Calculated properties

Within PET-OMat-S (machine-learned potential), Zn2Si2P3Sb (C2) is found to have an E_form of -0.19 eV per atom. HfTiVTe₆ (P3m1) was studied in optB88-vdW (remark: doubtful: it includes the strain energy of another functional's geometry), where its E_form equals -0.61 eV per atom. Ba2SrP2O8 (R-3m) was studied in SOGGA (remark: doubtful: it includes the strain energy of another functional's geometry), where its E_form equals -2.96 eV per atom. In3SbAs2 (Imm2) was studied in SCAN (remark: doubtful: it includes the strain energy of another functional's geometry), where its E_form equals -0.26 eV per atom. Within PBEsol, Mg₂Sn₄Se₅Te (P3m1) is found to have an E_form of -0.63 eV per atom. Ni2AgIn2 (P3m1) was studied in r2SCAN, where its E_form equals -0.06 eV per atom. Within HSE06, Y₂TeO₆ (I4̄2m) is found to have an E_form of -2.45 eV per atom. MgSiSe3 (C2/c) was studied in SevenNet-l3i5 (machine-learned potential), where its E_form equals -0.68 eV per atom. Within PBEsol, Sc2SbAs (R-3m) is found to have an E_form of -1.18 eV per atom. Pt₂Al (P6₃/mmc) was studied in HSE06, where its E_form equals -0.98 eV per atom. In the lab, Pt2Al (Pmma) shows a formation enthalpy of -264 kJ/mol (quoted from the de Boer 1988 and Pretorius 1991 compilations). Co₅Pd₃ (R3m) was studied in PET-OMat-S (machine-learned potential), where its E_form equals 0.08 eV per atom. Within PET-OMat-S (machine-learned potential), GeSi₂ (P3̄m1) is found to have an E_form of 0.02 eV per atom. Within r2SCAN, Ca₂HfMoO₆ (Fm3̄m) (remark: doubtful: a missing or small moment may come from starting with too little spin, or none) is found to have an E_form of -3.01 eV per atom. Within RPA@PBEsol, CrCu₂ZnN (P4/mmm) (remark: doubtful: it includes the strain energy of another functional's geometry) is found to have an E_form of 0.14 eV per atom. SiCP₂ (P1) was studied in PET-OMat-S (machine-learned potential), where its E_form equals 0.22 eV per atom. InGaAl₅As₇ (R3m) was studied in r2SCAN, where its E_form equals -0.56 eV per atom.